Ga₃Fe₁₃ (Amm2, #38); r2SCAN+DMFT at 600 K with a fixed double counting, paramagnetic, with an assumed rate for phonons; DMFT resistivity at 600 K: 132 μΩ cm; thermoelectric power calculated within DMFT at 600 K: 3.2 μV/K
ordered Ga₀.₅Al₀.₅P (P4̄m2, #115); r2SCAN+rVV10; largest eigenvalue of κ_lat (r2SCAN, phonon BTE, T = 300 K): 58.17 W/(m K)
SnMnLi₂Se₄ (Pc, #7); DFT-r2SCAN; e33,max: 0.21 C m⁻²; piezoelectric charge coefficient d33 along the direction of its maximum: 5.9 pC/N; maximum shear-mode piezoelectric charge coefficient: 9.0 pC/N; hydrostatic piezoelectric charge coefficient: 0.7 pC/N; maximum e31,f: 0.20 C m⁻²
C49 zirconium disilicide; DFT-r2SCAN; r2SCAN electron-phonon resistivity at 300 K in the lowest-resistivity direction, including any SOC correction: 12.50 μΩ cm
PaRb₂F₇ (C2/c, #15); r2SCAN+rVV10; volume per atom: 16 Å³ per atom [lab value: volume 16.35 Å³/atom (100 K, diffraction)]
chalcopyrite zinc tin phosphide (I4̄2d, #122); DFT-HSE06; calculated direct gap Eg^dir: 1.73 eV [lab value: band gap 1.45 eV (298 K)]
brownmillerite barium indate; DD-r2SCANH with spin-orbit coupling; calculated energy gap: 3.1 eV [lab value: optical gap 2.94 eV (at an unstated temperature, by diffuse reflectance spectroscopy, on a polycrystal)]
antiperovskite AlTi₃C, ISPIN = 1; DFT-r2SCAN; calculated energy gap: 0.0 eV
ScBi₂S₄Br (P2₁/m, #11); DFT-HSE06; calculated direct gap Eg^dir: 2.65 eV
ZrScN₂ (R3̄m, #166); DFT-r2SCAN; magnetic moment per atom: 0.0 μB/atom
TlSbP2S6 (P21); perturbation theory (r2SCAN); electronic contribution to the dielectric constant as entered in AMSET: 6.6
HgRb₂AsI₆ (Fm3̄m, #225), (331) face; r2SCAN+rVV10; surface formation energy: 0.2 J/m²
HfZnN₂ (P3m1, #156); r2SCANh; static dielectric constant ε0: 32
CdZr₂ (I4/mmm, #139); r2SCAN, from the optical spectrum; intraband plasma frequency: 4.15 eV
HoBiS3 (Pnma); DFT-HSE06 (remark: 4f levels left out); calculated energy gap: 2.3 eV
C5N4 (I-4); DFT-HSE06; calculated direct gap Eg^dir: 6.29 eV
ordered Mg₀.₂₅Zn₀.₇₅Se (I4̄2m, #121); derived from AMSET without the carriers' screening of phonons (r2SCAN's bands fitted to HSE06's, with spin-orbit coupling), and from the phonons' Boltzmann equation (r2SCAN); ZT_max (n-type, T = 900 K, κph scaled from 300 K): 0.109
wurtzite-derived zinc silicon nitride; r2SCAN+rVV10; largest eigenvalue of κ_lat (r2SCAN, phonon BTE, T = 300 K): 63.71 W/(m K)
Al₂TbGe₂ (P3̄m1, #164), (101̄3) face; r2SCAN+rVV10; surface formation energy: 0.9 J/m²
Au₂TeSe₂ (C2/m, #12), (001) face; r2SCAN+rVV10 (remark: perhaps lowered by a distortion); surface formation energy: 0.4 J/m²
CuRu₄Ta₃ (Pmmm, #47); revTPSS; volume per atom: 15 Å³ per atom
braunite Mn₇SiO₁₂; Boltzmann equation in r2SCAN+U (remark: without scattering by spins); κ_lat anisotropy ratio (max/min) at 300 K from BTE calculations using r2SCAN with a Hubbard U correction: 1.06; lattice thermal conductivity along the least conductive direction at 300 K (r2SCAN+U): 2.93 W/(m K); κl,avg (300 K, phonon BTE, r2SCAN+U): 2.98 W/(m K)
Ta₃C₂ (Immm, #71), (130) face; DFT-r2SCAN; E_vac − EF: 3.8 eV
ordered Mg₀.₂₅Cd₀.₇₅Se (P4̄3m, #215); an optimally tuned hybrid (PBE-based, with a spin-orbit correction); excess of the minimum direct energy gap over Eg as predicted by the optimally tuned hybrid: 0.00 eV